compound, symmetry, system, method, result, lab value
InGaSTe, -, 2D sheet, PBE+D3(BJ), lattice constant a 3.986 Å; mean distance to the nearest neighbour 2.601 Å; height between the outermost atoms 5.076 Å, -
WSTe, -, "2D sheet, parallel bilayer, S-on-W stacking", PBE+D3(BJ), lattice constant a 3.322 Å; mean distance to the nearest neighbour 2.523 Å; height between the outermost atoms 9.828 Å; spacing of the two layers' centres 6.422 Å, -
hexagonal NbWS4, P-6m2, -, PBE+D3(BJ), lattice constant a 3.223 Å; lattice constant c 11.99 Å; density 6.234 g/cm³; mean distance to the nearest neighbour 2.435 Å; mean distance from S to its 3 nearest neighbours 2.435 Å, -
CsCaBr3, P63/mmc, -, PBE, lattice constant a 7.987 Å; lattice constant c 7.244 Å; density 3.424 g/cm³; mean distance to the nearest neighbour 3.122 Å; mean distance from Br to its 2 nearest neighbours 2.904 Å, CsCaBr3 (Pm-3m): density = 3.72 g/cm³ (Eu2+-doped)
Al2PbGeI2, -, "2D sheet, 2L, θ = 180°, I atop Al", PBE+D3(BJ), lattice constant a 3.998 Å; mean distance to the nearest neighbour 2.828 Å; height between the outermost atoms 20.66 Å; spacing of the two layers' centres 12.03 Å, -
beta-magnesium arsenide, P-3m1, -, PBEsol, lattice constant a 4.261 Å; lattice constant c 6.683 Å; density 3.520 g/cm³; mean distance to the nearest neighbour 2.665 Å; mean distance from As to its 7 nearest neighbours 2.753 Å, "a = 4.26, c = 6.738 Å (hexagonal high-temperature modification); Mg3As2 (phase not stated): density = 3.148 g/cm³ (298 K, cubic)"
MoSSe, -, "sheet, two layers, turned 180°, S over a hollow", PBE+D3(BJ), lattice constant a 3.218 Å; mean distance to the nearest neighbour 2.446 Å; height between the outermost atoms 9.501 Å; spacing of the two layers' centres 6.259 Å, -
Ba2CuO2Te, P4/mmm, -, PBE, lattice constant a 4.149 Å; lattice constant c 7.990 Å; density 6.011 g/cm³; mean distance to the nearest neighbour 2.564 Å; mean distance from Ba to its 4 nearest neighbours 2.752 Å, -
hexagonal-diamond germanium, P63/mmc, -, PBEsol, lattice constant a 4.008 Å; lattice constant c 6.601 Å; density 5.255 g/cm³; mean distance to the nearest neighbour 2.458 Å; mean distance from Ge to its 4 nearest neighbours 2.461 Å, "Ge (P63/mmc): a = 3.986, c = 6.577 Å (nanostructure, synchrotron X-ray diffraction); Ge (diamond type, Fd-3m): density = 5.35 g/cm³"
trigonal CdHgS2, P3m1, -, PBEsol, lattice constant a 4.146 Å; lattice constant c 6.746 Å; density 6.235 g/cm³; mean distance to the nearest neighbour 2.530 Å; mean distance from Cd to its 4 nearest neighbours 2.525 Å, -
InGaS2, -, 2D sheet, PBE+D3(BJ), lattice constant a 3.725 Å; mean distance to the nearest neighbour 2.448 Å; height between the outermost atoms 4.951 Å, -
HfTe2, -, "sheet, two layers, parallel, Te over Hf", PBE+D3(BJ), lattice constant a 3.888 Å; mean distance to the nearest neighbour 2.876 Å; height between the outermost atoms 10.45 Å; spacing of the two layers' centres 6.846 Å, -
tetragonal SrPd2AsSb, I4mm, -, PBE, lattice constant a 4.565 Å; lattice constant c 10.73 Å; density 7.384 g/cm³; mean distance to the nearest neighbour 2.764 Å; mean distance from Sb to its 5 nearest neighbours 2.702 Å, -
BiSbS3, -, "2D sheet, parallel-stacked bilayer, S on top of S", PBE+D3(BJ), lattice constant a 3.931 Å; mean distance to the nearest neighbour 2.733 Å; height between the outermost atoms 16.64 Å; spacing of the two layers' centres 10.06 Å, -
NbSe2, -, "sheet, two layers, turned 180°, Se over a hollow", PBE+D3(BJ), lattice constant a 3.421 Å; mean distance to the nearest neighbour 2.592 Å; height between the outermost atoms 9.505 Å; spacing of the two layers' centres 6.129 Å, -
Al2TeSe, -, "2D sheet, 2L, θ = 180°, Se atop Te", PBE+D3(BJ), lattice constant a 3.898 Å; mean distance to the nearest neighbour 2.549 Å; height between the outermost atoms 14.01 Å; spacing of the two layers' centres 8.988 Å, -
NiClBr, -, 2D sheet, PBE+D3(BJ), lattice constant a 3.550 Å; mean distance to the nearest neighbour 2.447 Å; height between the outermost atoms 2.732 Å, -
vanadium disulfide, -, "2D sheet, 2L, θ = 180°, S atop V", PBE+D3(BJ), lattice constant a 3.136 Å; mean distance to the nearest neighbour 2.343 Å; height between the outermost atoms 8.840 Å; spacing of the two layers' centres 5.854 Å, -
tetragonal GaAlP2, P-4m2, -, PBE, lattice constant a 3.896 Å; lattice constant c 5.499 Å; density 3.156 g/cm³; mean distance to the nearest neighbour 2.382 Å; mean distance from Ga to its 4 nearest neighbours 2.388 Å, -
ZnSiS3, Cc, -, PBEsol, lattice constant a 6.192 Å; lattice constant b 11.12 Å; lattice constant c 6.056 Å; density 3.099 g/cm³; mean distance to the nearest neighbour 2.138 Å; β of the conventional cell 102.9 °, -
GeBiSbTe4, -, "2D sheet, parallel bilayer, Te-on-Ge stacking", rev-vdW-DF2, lattice constant a 4.277 Å; mean distance to the nearest neighbour 3.004 Å; height between the outermost atoms 25.57 Å; spacing of the two layers' centres 14.35 Å, -
Pt2STe, -, "2D sheet, parallel bilayer, S-on-Pt stacking", PBE+D3(BJ), lattice constant a 3.743 Å; mean distance to the nearest neighbour 2.466 Å; height between the outermost atoms 10.80 Å; spacing of the two layers' centres 6.845 Å, -
SnBiSbTe4, -, "2D sheet, bilayer, one layer rotated by 180°, Te over deeper-lying Te", rev-vdW-DF2, lattice constant a 4.379 Å; mean distance to the nearest neighbour 3.096 Å; height between the outermost atoms 25.39 Å; spacing of the two layers' centres 14.16 Å, -
cubic SrTaO3, -, -, PBEsol, lattice constant a 4.023 Å; density 8.075 g/cm³; mean distance to the nearest neighbour 2.178 Å; mean distance from Ta to its 6 nearest neighbours 2.011 Å, "SrTaO3 (Pm-3m): a = 4.05 Å (film, 74 nm, FFT of cross-sectional TEM image)"